Calculated properties

When wurtzite GaAs is calculated with PBEsol, the elastic stiffness coefficient c33 is 152.1 GPa, the elastic stiffness coefficient c44 is 33.20 GPa, the Poisson's ratio νH in the Hill approximation is 0.257, the Vickers hardness (empirical model) is 6.190 GPa, the longitudinal sound speed in the polycrystalline material is 4.901 km s⁻¹ and the polycrystalline transverse sound velocity is 2.803 km s⁻¹. As measured, GaAs (F-43m) has a Knoop hardness of 750 kgf/mm² (50 g load) and a transverse speed of sound of 3.35 km/s (single crystal, 300 K, piezoelectrically active shear mode). As measured, GaAs (cubic, F-43m) has a longitudinal speed of sound of 5.2 km/s. As measured, GaAs (sphalerite, F-43m) has a Poisson's ratio of 0.29. When Hf2ZrSiO8 (#38) is calculated with mBJ, the CBM effective mass is 3.53 m₀. When Nb2Re2Se7Te (Pm) (-3% biaxial strain in the (001) plane) is calculated with PBE+D3(BJ), the lattice parameter along the a axis is 5.799 Å, the lattice parameter b is 3.194 Å, the unit cell dimension c is 12.79 Å, the density is 8.677 g/cm³, the average nearest-neighbor distance is 2.549 Å and the smallest first-neighbour distance of selenium is 2.480 Å. We ran PBEsol on ordered CdSe0.2Te0.8 (#82) and found that its CBM effective mass is 0.05 m₀. When SrHF (#216) (-1.5% (001) biaxial strain) is calculated with PET-OMAD-S+D3(BJ) (machine-learned potential), the strain energy per atom is 2.265 meV atom⁻¹ and the mean in-plane stress σ∥ (positive = tensile) is -1.557 GPa. We ran MACE-MPA-0 (machine-learned potential) on ZnMnTe2 (#8) and found that its E_f is -0.32 eV per atom. When TiF2Cl2 (#65) (-0.5% (010) biaxial strain) is calculated with r²SCAN+D3(BJ), the lattice parameter along the a axis is 3.866 Å, the lattice parameter b is 14.91 Å, the unit cell dimension c is 3.862 Å, the density is 2.339 g/cm³, the average nearest-neighbor distance is 2.050 Å and the smallest first-neighbour distance of titanium is 1.931 Å. We ran PBE on PtNiGe (#38) and found that its DOS near EF (about ±0.2 eV) is 0.283 states/eV per atom. We ran PBEsol on AuSn (#166) and found that its E_f is -0.15 eV per atom. Experiment gives AuSn (P63/mmc) a formation enthalpy of -30.5 kJ/mol (at 273 K, by metal solution calorimetry). We ran PBEsol on W3TiSi8 (#71) and found that its DOS near EF (about ±0.4 eV) is 0.260 states/eV per atom. We ran PBEsol on CoFe2O4 (Fd-3m) (at 10 GPa) and found that its magnetic moment per atom is 0.71 Bohr magnetons per atom. As measured, CoFe2O4 (spinel, Fd-3m) at ambient pressure has a saturation moment per atom of 0.529 μB (0 K). When ordered PbZr0.5Ti0.5O3 (#38) is calculated with GW (G0W0@PBE), the computed minimum direct band gap is 2.870 eV. When B6N5P (Cm) (-2.4% biaxial strain in the (001) plane) is calculated with PBE, the computed E_gap is 0.77 eV. We ran PET-MAD-S 1.6 (machine-learned potential) on Ag2Mg2CS (#99) and found that its lowest zone-center optical phonon frequency (negative if imaginary) is -82.33 cm-1. When Y2CdSe4 (Fd-3m) (at 2 GPa) is calculated with RPBE, the CBM effective mass is 0.17 m₀. We ran PBE on Pt2CoVSi4 (#6) and found that its density is 8.940 g/cm³, its average nearest-neighbor distance is 2.400 Å, its lattice parameter along the a axis is 5.460 Å, its lattice parameter b is 3.396 Å, its unit cell dimension c is 6.135 Å and its lattice angle β of the conventional cell is 90.19 deg. We ran PBEsol on PbSnSSe (#25) (sheared by +1.5% between the [010] and [100] axes) (remark: without LO-TO splitting) and found that its ω_max(Γ) is 139 cm-1. We ran PBE on wurtzite AlSb (-2.4% (11-20) biaxial strain) (remark: doubtful) and found that its ⟨ε∞⟩ is 11.59 and its orientationally averaged refractive index in the long-wavelength limit is 3.404. When unstrained AlSb (F-43m) is measured, the electronic permittivity is 10.24 (300 K) and the refractive index is 3.2 (298 K). We ran optB88-vdW on B2 CoFe and found that its mean atomic volume is 11.4 Å³/atom. In experiments on it, the volume is 11.66 Å³/atom (diffraction). When InTe (#225) is calculated with r²SCAN+D3(BJ), the DOS near EF (about ±0.2 eV) is 0.453 states/eV per atom and the average Fermi velocity is 9.987 10⁵ m/s. When Al2AsSb (Pmm2) is calculated with SevenNet-0+D3(BJ) (machine-learned potential), the Debye temperature from elastic constants is 261.8 K. When ordered MgSn0.5Si0.5O3 (#146) is calculated with r²SCAN, the hole eff. mass (directional harmonic avg.) is 2.056 m₀. We ran PET-OMat-S (machine-learned potential) on ordered Hf1.5Ti0.5NbN3 (#164) and found that its mean atomic volume is 11.2 Å³/atom. We ran PET-MAD-S 1.6 (machine-learned potential) on GeSi11 (Cm) (+2.4% biaxial strain in the (001) plane) and found that its strain energy per atom is 11.82 meV atom⁻¹ and its mean in-plane stress σ∥ (positive = tensile) is 3.788 GPa. When AuAg3In (#160) (-1.5% (0001) biaxial strain) is calculated with PBEsol, the mean in-plane stress σ∥ (positive = tensile) is -1.876 GPa. When NiCu5 (#12) (+2% (001) biaxial strain) is calculated with PET-OMAD-S (machine-learned potential), the strain energy per atom is 7.916 meV atom⁻¹ and the mean in-plane stress σ∥ (positive = tensile) is 5.448 GPa. When 15R-SiC (#160) is calculated with LDA, the E_f is -0.28 eV per atom. As measured, it has a formation enthalpy of -65.6 kJ/mol (15R, 298 K). We ran AM05 on ordered Hf0.5Zr0.5O2 (#115) (remark: without LO-TO splitting) and found that its ω_max(Γ) is 654 cm-1. We ran rev-vdW-DF2 on AlB2N3 (Fmm2) and found that its computed E_gap is 2.20 eV. We ran PET-OMat-S (machine-learned potential) on HfWTi2O8 (#21) (+3% biaxial strain parallel to (001), zero out-of-plane strain) and found that its strain energy per atom is 25.46 meV atom⁻¹ and its mean in-plane stress σ∥ (positive = tensile) is 10.02 GPa. When rock-salt ZrC (Fm-3m) is calculated with PBEsol, the bulk modulus B0 is 239 GPa. In the lab, it shows a bulk modulus of 206 GPa (298 K). When GaAl2N3 (Cmc21) (-2.4% biaxial strain in the (001) plane) is calculated with PBEsol, the mean atomic volume is 10.4 Å³/atom.